Computed values

A15-type V3Ge by r²SCAN+D4 -> cell length a 4.725 angstrom; vs experiment: a = 4.769 Å (beta-W type (A15), X-ray diffraction)
Pd2ZrSn (space group Fm-3m) by revPBE+D3 -> cell length a 6.519 angstrom; vs experiment: a = 6.561 Å (cubic MnCu2Al-type full Heusler, 300 K, powder XRD)